First-principles data

CdZnSeTe (P3m1), +0.75% biaxial strain in the (11-20) plane by PBE => lattice constant a 4.379 Å, c lattice constant 7.204 Å, theoretical density 5.373 g/cm^3, average nearest-neighbor distance 2.589 Å, minimum distance from Zn to its nearest neighbors 2.496 Å, maximum first-shell bond length around zinc 2.684 Å
MgZnO2 (P4/mmm), +2% uniaxial strain along [100] by PBE => elastic strain energy 3.597 meV per atom, uniaxial stress (+ tensile, − compressive) 4.354 GPa
HfZrO4 (No. 65) by LDA => hole conductivity effective mass (directional harmonic mean) 1.915 mₑ
cubic K2TeBr6 (No. 225) by HSE06@PBE => calculated electronic band gap 2.61 eV; vs expt.: K2TeBr6 (P21/c): optical gap 2.17 eV (optical)
Pb2CGe (No. 186), ε_[1-100] = +1.2%, uniaxial by PBE => ⟨ε_⊥⟩ -0.394 %
Ce2ZrO6 (No. 164) by HSE06 => calculated E_g (direct) 3.508 eV
VHfSSe3 (No. 156), ε_[11-20] = +1%, uniaxial by PBE+D3(BJ) => DOS near E_F (about ±0.2 eV) 0.311 states/eV per atom, near-E_F spin polarization 65.46 %, highest spin moment of any atom 1.185 Bohr magnetons, elastic strain energy 0.647 meV per atom, uniaxial stress (+ tensile, − compressive) 1.015 GPa
BaSrNb2O6 (P4/mmm) by SevenNet-0 (machine-learned potential) => V/N 14.0 Å³/atom
InGaAlN3 (Cmc21) by HSE06@PBE => calculated E_g (direct) 2.582 eV
ZnVO2S (No. 123) by PBE => DOS near E_F (about ±0.2 eV) 0.307 states/eV per atom, highest spin moment of any atom 0.737 Bohr magnetons
RhAl3 (Pm-3m), -1% uniaxial strain along [111] by revTPSS => DOS near E_F (about ±0.2 eV) 0.307 states/eV per atom, ⟨v_F⟩ 6.158 10⁵ m/s, elastic strain energy 0.837 meV per atom, uniaxial stress (+ tensile, − compressive) -1.921 GPa
MnTe (No. 225), under biaxial strain of +1.5% in the (111) plane, other dimensions fixed by SevenNet-0 (machine-learned potential) (remark: not the ground state) => elastic strain energy 2.466 meV per atom, average in-plane stress (tensile positive) 1.102 GPa
Pb2FeTaO6 (P4/mmm), +1.6% biaxial strain in the (001) plane by LDA (remark: not the ground state) => calculated electronic band gap 0.00 eV
Ta3CN2 (No. 38), ε_[010] = +0.75%, uniaxial by PBEsol => DOS near E_F (about ±0.4 eV) 0.229 states/eV per atom, elastic strain energy 0.724 meV per atom, uniaxial stress (+ tensile, − compressive) 3.049 GPa
TlBiS2 (No. 166), ε_[11-20] = -1.2%, uniaxial by PET-OMat-S (machine-learned potential) => elastic strain energy 0.623 meV per atom, uniaxial stress (+ tensile, − compressive) -0.604 GPa
Sn2HfRuO6 (Fm-3m) by PBEsol (remark: doubtful) => net spin moment 0.20 μB/atom